First-principles data

compound	space group	case	theory	remark	highest-frequency Γ mode without LO–TO splitting [cm⁻¹]	measured
Cs4Cd2SnSi	Amm2	-	PET-OMat-S (machine-learned potential)	without LO-TO splitting	265	-
TiAu4	I4/m	-	EAM (force field)	without LO-TO splitting	187	-
GaAlPSb	P-4m2	at 4.5 gigapascals	DFT-PBEsol	without LO-TO splitting	421	-
CaPb2SnTe4	P4/mmm	-1.2% biaxial strain parallel to (001)	DFT-r2SCAN	without LO-TO splitting	161	-
MgPbP2O8	C2/m	-	DFT-PBEsol	without LO-TO splitting	1204	-
NbSnS2Se2	P-3m1	+1.2% biaxial strain parallel to (0001)	HSE06+D3(BJ)	without LO-TO splitting	375	-
chalcopyrite ZnGeAs2	-	uniaxially strained by -1% along [100]	DFT-PBEsol	without LO-TO splitting	269	unstrained ZnGeAs2 (I-42d): highest zone-centre phonon 276 cm⁻¹ (room-temperature micro-Raman)
cubic perovskite BaMoO3	Pm-3m	uniaxially strained by +1% along [001]	HSE12s	without LO-TO splitting	563	-
33R-SiC	R3m	+0.5% biaxial strain parallel to (11-20)	DFT-PBEsol	without LO-TO splitting	933	unstrained SiC (3-layer polytype, F-43m): highest zone-centre phonon 795 cm⁻¹ (Raman)
Ni2Ge	P63/mmc	+1% biaxial strain parallel to (0001)	PET-OMat-S (machine-learned potential)	without LO-TO splitting	276	-
Zr3ON	R32	-	SevenNet-0 (machine-learned potential)	without LO-TO splitting	459	-
In3AlN3Sb	Pmm2	-	DFT-PBEsol	without LO-TO splitting	564	-
SrThCl6	R-3	+2.25% [11-20]/[0001] shear strain	DFT-PBEsol	without LO-TO splitting	302	-
Ba4BiTe2Br	I4/mmm	-	PBEsol+D3	without LO-TO splitting	114	-
Au2InAlS2Se2	C2	-1% biaxial strain parallel to (010)	DFT-r2SCAN	without LO-TO splitting	464	-
BaZrPb2O6	P4mm	-	PBEsol0	without LO-TO splitting	727	-
MnAlTe	F-43m	-	DFT-PBEsol	not the ground state; without LO-TO splitting	179	-
LaMoN3	Cmcm	-	DFT-PBEsol	without LO-TO splitting	917	-
Na2HgSiSe4	I-42m	-	BLYP	without LO-TO splitting	369	-
Ca3PBr3	Pm-3m	-	DFT-r2SCAN	without LO-TO splitting	228	-
PtPdAgIn	Pmmm	-	DFT-HSE06	without LO-TO splitting	186	-
In4Al3As2Bi5	R3m	-	DFT-PBEsol	without LO-TO splitting	331	-
CaAl2S4	R-3m	+3% [1-100]/[0001] shear strain	vdW-DF3-opt2	without LO-TO splitting	575	-
orthorhombic TiPd martensite	-	+2.4% biaxial strain parallel to (100)	DFT-r2SCAN	without LO-TO splitting	236	-
BiSb	R3m	-	HISS	without LO-TO splitting	148	-
YGaOSe2	P4/nmm	at the lattice parameters of YInOSe2	MACE-MPA-0 (machine-learned potential)	without LO-TO splitting	452	-
KHBr2	C2/c	-	r2SCAN+D3(BJ)-ATM	without LO-TO splitting	985	-
SrAgSi	I-4m2	-	DFT-PBEsol	without LO-TO splitting	381	-
CoPtB2	Amm2	-	DFT-PBEsol	without LO-TO splitting	666	-
Cd6Te5Se	Cm	+1.5% biaxial strain parallel to (010)	DFT-r2SCAN	without LO-TO splitting	167	-
CaRhCoP2	I-4m2	+4.5% [110]/[001] shear strain	MACE-MPA-0 (machine-learned potential)	without LO-TO splitting	340	-
Sr2Sb2O7 weberite	-	-2.4% biaxial strain in (001), no Poisson relaxation	DFT-r2SCAN	without LO-TO splitting	839	-